Simulation summary

## LiCrSi2O6 pyroxene in C2/c, spins ferromagnetic
AM05 results
total magnetic moment per atom: 0.3 Bohr magnetons per atom

## NiCr2Se4 in Fd-3m, +1.5% uniaxial strain along [001]
GGA-PBEsol results
remark: doubtful
mean density of states in a window of roughly ±0.4 eV centred on EF: 0.548 states/eV per atom
degree of spin polarisation around EF: 57.64 %
maximum spin magnetic moment on a single atom: 2.796 μB

## GeSi2O6 in C222, +1% uniaxial strain along [001], other dimensions held
GGA-PBE results
theoretical energy band gap: 4.4 eV

## Ti6IrAu in Pm-3, +1.5% uniaxial strain along [001]
GGA-PBEsol results
calculated density: 8.944 g/cm³
average nearest-neighbour interatomic distance: 2.544 Å
shortest bond length from Ti to its first coordination sphere: 2.441 Å
longest Ti–X distance (X = first-shell neighbor): 3.090 Å
mean strain normal to the load axis: -0.460 %

## Pt3PdGeSi3 in Pm
LAK results
theoretical energy band gap: 0.0 eV

## KScBiTaO6 in P4mm
GGA-PBE results
heat of formation: -2.2 eV per atom

## cubic double perovskite Sr2AlTaO6
GGA-PBE results
calculated density: 6.554 g/cm³
average nearest-neighbour interatomic distance: 2.108 Å
unit-cell parameter a: 7.860 Å
average Al-site bond length (6 nearest neighbors): 1.932 Å
lab value: a = 7.795 Å (polycrystal)

## HfTi2Nb3N6 in C2/m, +1% uniaxial strain along [001]
r²SCAN results
mean density of states in a window of roughly ±0.4 eV centred on EF: 0.410 states/eV per atom

## TaNb2VO10 in Pm
r²SCAN results
cell volume per atom: 13 Å³/atom

## KTe2O6 in Fd-3m
MACE-MPA-0 (machine-learned potential) results
cell volume per atom: 16 Å³/atom
lab value: KTe2O6 (C2/m): volume 14.34 Å³/atom (diffraction)

## La2PbHfO6 in R-3, +3% biaxial strain in the (0001) plane
GGA-PBE results
cell volume per atom: 17 Å³/atom

## YLuSc2In2N6 in C2, at 2 GPa
SevenNet-0 (machine-learned potential) results
cell volume per atom: 13 Å³/atom

## TaNiGeSi in Pmn2_1, on the lattice of HfNiGeSi
LAK results
mean density of states in a window of roughly ±0.2 eV centred on EF: 0.572 states/eV per atom

## MgCd2ZnS4 in Cm, on the lattice of MgCd2ZnSe4
GGA-PBEsol results
me*: 0.14 m0

## InGa4P3As2 in R3m, +1% biaxial strain in the (10-10) plane
GGA-PBEsol results
me*: 0.05 m0

## wurtzite MgO in P6_3mc, +3% biaxial strain in the (11-20) plane, other dimensions held
GGA-PBEsol results
hole eff. mass (directional harmonic avg.): 0.976 m0
E_strain: 15.55 meV atom⁻¹
average in-plane stress (tensile positive): 6.919 GPa

## Ag2Li2Ta3NbO12 in R3
GGA-PBEsol results
remark: doubtful
hole eff. mass (directional harmonic avg.): 2.066 m0

## CuZnPb2O6 in R3
r²SCAN results
remark: doubtful: it includes the strain energy of another functional's geometry
heat of formation: -1.1 eV per atom

## GeTiCSn in Pmm2, on the lattice of GePbCSn
GGA-PBE results
mean density of states in a window of roughly ±0.2 eV centred on EF: 0.824 states/eV per atom
mean Fermi speed: 2.451 10⁵ m/s
degree of spin polarisation around EF: 24.30 %
maximum spin magnetic moment on a single atom: 0.304 μB

## TiTa in Cmmm, -2.4% uniaxial strain along [100]
GGA-PBE results
longest Ta–X distance (X = first-shell neighbor): 2.840 Å
mean strain normal to the load axis: 1.067 %

## trirutile MgSb2O6
GGA-PBE results
hole eff. mass (directional harmonic avg.): 1.640 m0

## Pb3CGe2 in P3m1
PET-OMat-S (machine-learned potential) results
heat of formation: 0.8 eV per atom

## ScNbSe3 in R-3
PET-OMAD-S (machine-learned potential) results
cell volume per atom: 22 Å³/atom

## tiemannite (HgSe), +2.4% biaxial strain in the (001) plane
Stillinger-Weber (force field) results
lowest Γ-point phonon frequency excluding acoustic modes (imaginary reported as negative): 211.0 cm^-1

## LiNbO3-type MgSiO3
SevenNet-0+D3(BJ) (machine-learned potential) results
cell volume per atom: 8 Å³/atom
lab value: MgSiO3 (Pbca): volume 10.42 Å³/atom (diffraction)

## TiSi in Cmmm, +0.5% uniaxial strain along [001]
PET-OMat-S (machine-learned potential) results
cell volume per atom: 15 Å³/atom

## marcasite RuP2, +2% uniaxial strain along [100]
TPSS results
me*: 0.63 m0

## beta-Ge3N4 in P6_3/m, started as P63/m
SevenNet-0 (machine-learned potential) results
heat of formation: -0.1 eV per atom
lab value: Ge3N4 (phase not stated): formation enthalpy -61.9 kJ/mol (298 K)

## BeNiO2 in P3m1
SevenNet-0 (machine-learned potential) results
cell volume per atom: 9 Å³/atom

## ZrSiC2 in P3m1
GGA-PBEsol results
remark: without LO-TO splitting
highest phonon wavenumber at q = 0 (without LO–TO splitting): 808 cm^-1

## HgMg4S5 in R3m
GGA-PBEsol results
cell volume per atom: 23 Å³/atom

## ScB3N4 in Imm2, on the lattice of AlB3N4
LDA results
mean density of states in a window of roughly ±0.2 eV centred on EF: 0.128 states/eV per atom